DFT results

With r²SCAN, we obtain for HfO2 [I4/mmm, no. 139] a net spin moment of 0.00 Bohr magnetons per atom. With r²SCAN+rVV10, we obtain for C6Cs2IrLiN6 [Fm-3m, no. 225] a calculated minimum vertical gap between the valence and conduction bands of 6.06 eV. Calculations on BaCuLaMnO6 [F-43m, no. 216] with r²SCAN yield a site magnetic moment (max.) of 2.49 Bohr magnetons, a μ0M of 0.00 T and an energetic preference for ferromagnetism over the lowest-lying alternative ordering of -25.8 meV per magnetic atom. With r²SCAN, we obtain for O3ReSr [Pnma, no. 62] a net spin moment of 0.00 Bohr magnetons per atom. Calculations on Mn(BF4)F2 [P-1] with r²SCAN+U+rVV10 (remark: the magnetic order is undecided) yield a site magnetic moment (max.) of 3.31 Bohr magnetons, a μ0M of 0.50 T and an energetic preference for ferromagnetism over the lowest-lying alternative ordering of 0.0 meV per magnetic atom. With r²SCAN+rVV10, we obtain for BaF2 [P63/mmc, no. 194] a net spin moment of 0.00 Bohr magnetons per atom. Calculations on Cd2MgPb [P4/mmm, no. 123] with r²SCAN yield an average volume per atom of 23.8 Å³ per atom. As measured, Si3N4 (β, P63) has a formation enthalpy of -827.8 kJ/mol. With r²SCAN, we obtain for Si3N4 [P-43m] a ΔEf of -1.03 eV atom⁻¹. With r²SCAN, we obtain for Al3Cu4Mn3Ni2 [P-3m1, no. 164] an average volume per atom of 12.6 Å³ per atom. Calculations on F2KLi [C2/c, no. 15] with HSE yield an average volume per atom of 15.2 Å³ per atom. With r²SCAN+rVV10, we obtain for BaBi2O4 [C2/m] a ΔEf of -1.88 eV atom⁻¹. Calculations on At2I4K2Ti [P4/mnc, no. 128] with r²SCAN+rVV10 yield a net spin moment of 0.00 Bohr magnetons per atom. Experiment gives LiNiO2 (R-3m) a band gap of 0.4 eV (powder). With PBEsol+DMFT at 600 K, paramagnetic, we obtain for LiNiO2 [Pmmn, no. 59] (double counting: following, kelvin: 600) a DMFT band gap in the paramagnetic phase of 0.0 eV, a m*/m_DFT from DMFT of 3.9, a Sommerfeld parameter γ per f.u. in dynamical mean-field theory (DMFT) of 10.0 mJ/(mol K²), a DMFT long-time local moment along one axis in the paramagnetic state, maximum over sites of 0.8 Bohr magnetons and a maximum instantaneous local moment along a single axis (DMFT) of 1.38 Bohr magnetons. Calculations on AgI5Li4 [I-4, no. 82] with a learned potential, harmonic, on a structure that the potential relaxed and DFT didn't yield a MLIP-predicted lowest ω_opt(Γ) (< 0 if imaginary) of 37 cm^-1, a highest Γ-point phonon frequency without LO-TO splitting (machine-learning potential) of 326 cm^-1, a lowest vibrational wavenumber among modes that double the unit cell (machine-learned force field, negative when imaginary) of 21 cm^-1, a largest imaginary phonon frequency from a machine-learning potential (given as negative, 0 if none) of 0 cm^-1, an upper limit of the phonon spectrum predicted by an ML potential of 340 cm^-1 and an average phonon frequency from a machine-learning interatomic potential of 154 cm^-1. Calculations on LiCaI3 [R3c] with r²SCAN+rVV10 yield a ΔEf of -1.63 eV atom⁻¹. Calculations on WC-type NV with r²SCAN yield a net spin moment of 0.00 Bohr magnetons per atom. With r²SCAN+rVV10, we obtain for BeF4O4P2 [P41212, no. 92] a ρ of 2.51 g/cm^3, an energy above the lowest-energy combination of other phases of -35 meV atom⁻¹ and an energy of cohesion of 5.13 eV atom⁻¹. With GGA-PBE, we obtain for CsKSnTe3 [Cmcm] a net spin moment of 0.00 Bohr magnetons per atom. Calculations on BaBeO4Si [F-43m, no. 216] with r²SCAN yield a ρ of 3.94 g/cm^3, an energy above the lowest-energy combination of other phases of 43 meV atom⁻¹ and an energy of cohesion of 6.27 eV atom⁻¹. With r²SCAN, we obtain for Li2ZrSb2 [P-3m1] a net spin moment of 0.00 Bohr magnetons per atom. With GGA-PBEsol, we obtain for rhombohedral perovskite KNbO3 a net spin moment of 0.00 Bohr magnetons per atom. With rev-vdW-DF2, we obtain for GeS2 [P42/nmc] a calculated ΔE (lowest direct gap − fundamental gap, free-standing 1L) of 0.24 eV, a single-layer E_vac − E_VBM (E_vac − EF for a metal) of 5.78 eV, a vacuum level difference across the freestanding monolayer of 0.00 eV, a calculated Eg(monolayer) − Eg(bulk) of 0.41 eV and a net magnetic moment per unit area of a freestanding monolayer of 0 μB per nm². Calculations on SrGeO3 [P212121] with the RPA on formation and cohesion (on PBEsol's orbitals) yield a formation energy E_f at the RPA level of -2.50 eV atom⁻¹ and a RPA cohesive energy of 4.97 eV atom⁻¹. Calculations on Cl3Ge2H7 [P1, no. 1] with rev-vdW-DF2 yield a calculated band-gap energy of 4.85 eV.